DFT results

With DFT (r2SCAN), we obtain for KCoF3 (potassium cobalt trifluoride) (P4/mmm) (remark: doubtful) a unit cell dimension c of 4.061 Å. With DFT-PBEsol, we obtain for SnSe2 (P42/mnm) a density of 5.585 g/cc, a mean nearest-neighbour (NN) spacing of 2.668 Å, a unit cell dimension a of 6.416 Å, a unit cell dimension c of 3.996 Å and an average of the 3 shortest interatomic distances from the Se site of 2.702 Å. As measured, SnSe2 (trigonal, P-3m1) has a density of 6.01 g/cm³. With DFT (r2SCAN), we obtain for TiSiC2 (P3m1) a calculated lowest direct bandgap of 1.245 eV. Calculations on hexagonal tungsten disilicide (P6222) with DFT-PBEsol yield a lowest zone-center optical phonon frequency (negative if imaginary) of 153.7 cm-1. With DFT (r2SCAN), we obtain for CsPt2S3 (R-3m) a volume per atom of 26.0 Å³ per atom. With DFT (LDA), we obtain for SiSn (Pm-3m) an average electron speed at the Fermi level of 13.63 10⁵ m/s and a relative total energy (Pmma phase taken as zero) of 268.7 meV per atom. With PET-OMAD-S (machine-learned potential), we obtain for Zn5SSe3Te (Imm2) ((001) plane strained biaxially by +3%) an energy difference ΔE with respect to the unstrained lattice of 9.119 meV per atom and a mean in-plane normal stress in the tension-positive convention of 2.096 GPa. With DFT-PBEsol, we obtain for Al2Ni (P21/m) a N(E) within ~0.2 eV of EF of 0.454 states/eV per atom. Calculations on CoLiSbO4 (Imma) with PBE+U yield a largest on-site spin moment of 2.710 Bohr magnetons. With DFT (r2SCAN), we obtain for Ge4N4OS (Cm) (+2% uniaxial strain along [010]) (remark: doubtful) a direction-averaged hole mass mh (harmonic mean) of 2.078 m_e. With DFT-PBE, we obtain for ZrNbBSi (R3m) a heat of formation of -0.51 eV/atom. Calculations on wurtzite InAs (P63mc) with DFT-PBE (remark: without LO-TO splitting) yield a highest phonon wavenumber at q = 0 (without LO–TO splitting) of 201 cm-1. When InAs (P63mc) is measured, the highest zone-centre phonon is 217.2 cm⁻¹ (nanostructure, 78 K, Raman scattering).